Calculated properties

| Crystal | Space group | Theory | Volume per atom [Å3/atom] | expt. |
|---|---|---|---|---|
| PbO | P4/nmm | GGA-PBE | 23 | volume = 19.63 Å³/atom (78 K, diffraction) |